Within RPBE//rev-vdW-DF2, cementite-type Co3C (remark: only collinear orders in a small cell were searched) is found to have a net magnetic moment per formula unit of 3.12 μB and a largest atomic moment of 1.09 μB.

Within RPBE//rev-vdW-DF2, Magnéli phase V5O9 (remark: open d shells are described poorly without a U; only collinear orders in a small cell were searched) is found to have a net magnetic moment per formula unit of 7 μB and a largest atomic moment of 1.50 μB.

Within r²SCAN+rVV10//rev-vdW-DF2, Zr3Al2 [P4_2/mnm, No. 136] (remark: only collinear orders in a small cell were searched) is found to have a net magnetic moment per formula unit of 0.22 μB and a largest atomic moment of 0.12 μB.

VZn3 [Pm-3m, No. 221] was studied in r²SCAN+rVV10//rev-vdW-DF2 (remark: only collinear orders in a small cell were searched), where its net magnetic moment per formula unit equals 1.13 μB and its largest atomic moment equals 1.19 μB.

Within RPBE//rev-vdW-DF2, IrF6 [Pnma] (remark: open d shells are described poorly without a U; only collinear orders in a small cell were searched) is found to have a net magnetic moment per formula unit of 0.00 μB and a largest atomic moment of 1.64 μB.

Within rev-vdW-DF2, Co23B6 [Fm-3m] (remark: a lower electronic state may exist; only collinear orders in a small cell were searched) is found to have a net magnetic moment per formula unit of 27.89 μB and a largest atomic moment of 1.90 μB.

Within RPBE//rev-vdW-DF2, O1-CoO2 [P-3m1, No. 164] (remark: has imaginary modes; open d shells are described poorly without a U; only collinear orders in a small cell were searched) is found to have a net magnetic moment per formula unit of 0.90 μB and a largest atomic moment of 0.67 μB.

Within r²SCAN+rVV10//rev-vdW-DF2, Ti3Si [P4_2/n, No. 86] (remark: only collinear orders in a small cell were searched) is found to have a net magnetic moment per formula unit of 0.00 μB and a largest atomic moment of 0.66 μB.

Within rev-vdW-DF2, W17O47 [P2/m, No. 10] (remark: open d shells are described poorly without a U; only collinear orders in a small cell were searched) is found to have a net magnetic moment per formula unit of 0.92 μB and a largest atomic moment of 0.24 μB.

Within r²SCAN+rVV10//rev-vdW-DF2, PdF3 [R-3c, No. 167] (remark: open d shells are described poorly without a U; only collinear orders in a small cell were searched) is found to have a net magnetic moment per formula unit of 1 μB and a largest atomic moment of 0.77 μB. Experiment gives PdF3 (R-3) an ordered moment of 1.75 μB (powder, for Pd, neutron diffraction).

Within rev-vdW-DF2, CoF2 [P42/mnm] (remark: open d shells are described poorly without a U; only collinear orders in a small cell were searched) is found to have a net magnetic moment per formula unit of 0.00 μB and a largest atomic moment of 2.61 μB. Measurements on CoF2 (P42/mnm) find an ordered moment of 2.57 μB (rutile, powder, for Co, neutron diffraction).

Within rev-vdW-DF2, Ni2H [P-3m1] (remark: only collinear orders in a small cell were searched) is found to have a net magnetic moment per formula unit of 0.29 μB and a largest atomic moment of 0.14 μB.

Nb2F5 [Im-3m] was studied in rev-vdW-DF2 (remark: has imaginary modes; open d shells are described poorly without a U; only collinear orders in a small cell were searched), where its net magnetic moment per formula unit equals 0.33 μB and its largest atomic moment equals 0.12 μB.

orthorhombic PtF6 [Pnma, No. 62] was studied in RPBE//rev-vdW-DF2 (remark: open d shells are described poorly without a U; only collinear orders in a small cell were searched), where its net magnetic moment per formula unit equals 2 μB and its largest atomic moment equals 0.83 μB.

Within optB88-vdW//rev-vdW-DF2, Nb12O29 [C2/m, No. 12] (remark: has imaginary modes; open d shells are described poorly without a U; only collinear orders in a small cell were searched) is found to have a net magnetic moment per formula unit of 0.89 μB and a largest atomic moment of 0.14 μB.

MoI3 [P6_3/mcm, No. 193] was studied in rev-vdW-DF2 (remark: has imaginary modes; open d shells are described poorly without a U; only collinear orders in a small cell were searched), where its net magnetic moment per formula unit equals 0.00 μB and its largest atomic moment equals 2.00 μB.

Within r²SCAN+rVV10//rev-vdW-DF2, MoBr3 [P6_3/mcm, No. 193] (remark: has imaginary modes; open d shells are described poorly without a U; only collinear orders in a small cell were searched) is found to have a net magnetic moment per formula unit of 0.00 μB and a largest atomic moment of 2.17 μB.

Within r²SCAN+rVV10//rev-vdW-DF2, monoclinic CuF2 [P2_1/c, No. 14] (remark: open d shells are described poorly without a U; only collinear orders in a small cell were searched) is found to have a net magnetic moment per formula unit of 0.00 μB and a largest atomic moment of 0.74 μB. Experimentally, it has an ordered moment of 0.75 μB (for Cu, at 1.9 K, by neutron diffraction, on a powder).

Within r²SCAN+rVV10//rev-vdW-DF2, oxyvanite (V3O5) (remark: open d shells are described poorly without a U; only collinear orders in a small cell were searched) is found to have a net magnetic moment per formula unit of 5 μB and a largest atomic moment of 1.69 μB. Experimentally, V3O5 (P2/c) has an ordered moment of 0.67 μB (for V, 1.5 K, neutron powder diffraction).

A15 V3Al was studied in rev-vdW-DF2 (remark: has imaginary modes; only collinear orders in a small cell were searched), where its net magnetic moment per formula unit equals 0.74 μB and its largest atomic moment equals 0.23 μB.

ZrCl3 [P63/mcm] was studied in r²SCAN+rVV10//rev-vdW-DF2 (remark: has imaginary modes; open d shells are described poorly without a U; only collinear orders in a small cell were searched), where its net magnetic moment per formula unit equals 0.17 μB and its largest atomic moment equals 0.13 μB.

Within RPBE//rev-vdW-DF2, MoBr4 [C2/m] (remark: open d shells are described poorly without a U; only collinear orders in a small cell were searched) is found to have a net magnetic moment per formula unit of 0.91 μB and a largest atomic moment of 0.73 μB.

Ti7Br16 [Pnnm] was studied in optB88-vdW//rev-vdW-DF2 (remark: has imaginary modes; open d shells are described poorly without a U; only collinear orders in a small cell were searched), where its net magnetic moment per formula unit equals 0.00 μB and its largest atomic moment equals 1.42 μB.

ReO3-type TiF3 was studied in r²SCAN+rVV10//rev-vdW-DF2 (remark: open d shells are described poorly without a U; only collinear orders in a small cell were searched), where its net magnetic moment per formula unit equals 1 μB and its largest atomic moment equals 0.91 μB.